monoclinic Li2UTe3 (space group C2/m, #12) by r²SCAN+SOC → calculated band gap 0.00 eV
tetragonal UMn4P2 (space group P42/mnm, #136), (100) surface, film thickness 3.5 Å by DFT-LDA (remark: doubtful) → surface energy 2.99 J/m2
tetragonal HfAuAg (space group P4/nmm, #129), Ag_Au (q = 0), 24-atom cell, μi = μi(pure element) by vdW-DF-cx (remark: doubtful: it includes the strain energy of another functional's geometry) → formation energy 0.78 eV
rhombohedral TiMo4 (space group R-3m, #166) by DFT-LDA → density of states within about 0.2 eV of the Fermi level 0.551 states/eV per atom
tetragonal Ca4BiTe2Br (space group I4/mmm, #139), (100) surface, film thickness 9.4 Å by GAM → ionization energy 3.79 eV
monoclinic Pb7SSe5Te (space group Cm, #8), V_Se (q = 0) (site 2 of 5), 42-atom simulation cell by HSE06 hybrid DFT → calculated widest gap near the Fermi level 0.786 eV, calculated gap between filled and empty levels 0.786 eV
monoclinic Ta3Nb8 (space group C2/m, #12), Ta_Nb (q = 0) (next to 3 Nb and 5 Ta), in the tantalum-rich limit, using a cell of 33 atoms by HSE06 hybrid DFT (remark: doubtful: it includes the strain energy of another functional's geometry) → formation energy -0.01 eV
orthorhombic HfZrCoNi (space group Amm2, #38), (110) surface, film thickness 5.0 Å by vdW-DF2 (remark: doubtful: it includes the strain energy of another functional's geometry) → surface energy 1.57 J/m2
MgAg2SiSe4 (space group I-42m) by HSE06 hybrid DFT → lattice constant a 5.765 Å, lattice constant c 12.17 Å
rhombohedral ScTlIn2Cl6 (space group R3, #146), Mg_Tl, sublattice concentration 1/4 by DFT (PBEsol) → net spin moment of the cell 1 μB, largest spin moment on one atom 0.214 μB
Ti3RuZn2, (101)-oriented slab, ≈9-Å-thick layer, film plane {310} in the underlying cubic frame, outermost Ti exchanged for Zr by DFT (PBEsol) → net magnetic moment 0.04 μB/atom
orthorhombic In5Al (space group Cmmm, #65), (100) surface, film thickness 10.1 Å by BEEF-vdW → work function 3.95 eV
tetragonal Cs2CuAuCl6 (space group I4/mmm, #139), (100) surface, film thickness 3.6 Å by HSE06 hybrid DFT → surface energy 0.10 J/m2
tetragonal TiPt9Pd2 (space group P4/mmm, #123), Cd_Pd, sublattice concentration 1/4 by PET-MAD-S 1.6 (machine-learned potential) → substitution energy -0.97 eV
HfIrCuAl (space group F-43m), (110) surface, 4.4 Å film by vdW-DF-cx → density of states within about 0.2 eV of the Fermi level 1.012 states/eV per atom
monoclinic W3S4Te2 (space group Cm, #8) by HSE06+D3(BJ) → calculated smallest direct gap 2.047 eV, hole mass (harmonic mean over directions) 0.759 m_e
Er (space group P63/mmc) by r2SCAN meta-GGA → net magnetic moment 3.50 μB/atom; vs observed: saturation moment per atom = 9.1 μB (low-temperature saturation magnetization)
orthorhombic V3C (space group Pmmn, #59), C_i (q = 0), in the carbon-rich limit, using a cell of 32 atoms by PET-OMat-S (machine-learned potential) → formation energy -0.42 eV
monoclinic HfTaS3Se (space group Pm, #6), free-standing 2D crystal, 2 monolayers by HSE06+D3(BJ) (remark: doubtful) → work function 5.18 eV
Sr2IrO3, (100)-oriented slab, around 7 Å in thickness, indices relative to the ordered structure's axes, outermost Ir exchanged for Cu by PBEsol+DMFT (remark: doubtful: the result may have an error that comes from the set-up or the analysis) → largest lasting moment of a d shell in the paramagnet 0.056 μB, largest instantaneous moment of a d shell 0.339 μB, mass enhancement of the quasiparticles 1.020
hexagonal Zr5Sb3Se (space group P63/mcm, #193), V_Zr (q = 0) (5-fold site), 36-atom simulation cell by r2SCAN meta-GGA → mean outward shift of the defect site's first shell of neighbours -0.064 Å, largest shift of a host atom 0.154 Å
tetragonal Mg3ScPt12 (space group P4/mmm, #123), Sc_Mg (q = 0) (site 1 of 2), 32-atom simulation cell by r²SCAN+SOC → density of states within about 0.4 eV of the Fermi level 0.712 states/eV per atom
monoclinic Sn7Ge4Si3 (space group Cm, #8), As_Ge (next to 3 Ge and 1 Sn), sublattice concentration 1/12 by r2SCAN meta-GGA → substitution energy 0.31 eV
monoclinic SrPb2I2Br4 (space group Pm, #6) by rVV10 → mean electron effective mass 0.43 m_e
Nb6WAl (space group Pm-3), Ga substituting for Al, 1 in 4 by OFR2 → substitution energy -0.07 eV
hexagonal Ti3Pd3Ge2Si (space group P-62m, #189) by r2SCAN meta-GGA → volume 15.2 Å³/atom
tetragonal CaMgGe (space group P4/nmm, #129), (100) surface, film thickness 13.1 Å by BEEF-vdW (remark: doubtful: it includes the strain energy of another functional's geometry) → surface energy 0.90 J/m2
monoclinic IrAg2Zn5 (space group C2/m, #12), Zn_Ag (q = 0), 32-atom simulation cell by HSEsol → density of states within about 0.4 eV of the Fermi level 0.232 states/eV per atom
trigonal BaInCrF6 (space group P3m1, #156), Hg_In, sublattice concentration 1/6 by r2SCAN meta-GGA (remark: doubtful) → calculated widest gap near the Fermi level 2.352 eV, calculated gap between filled and empty levels 0.431 eV
trigonal BaGaP2O8 (space group P-3, #147) by r²SCAN+SOC → density of states within about 0.4 eV of the Fermi level 0.649 states/eV per atom
CaLa2Cu2O6 (space group I4/mmm) by HSE06 hybrid DFT → density of states within about 0.4 eV of the Fermi level 0.117 states/eV per atom
monoclinic Hf3PtSe8 (space group C2/m, #12), V_Hf (q = 0) (site 1 of 2), 36-atom simulation cell by r2SCAN meta-GGA → calculated widest gap near the Fermi level 0.334 eV, calculated gap between filled and empty levels 0.317 eV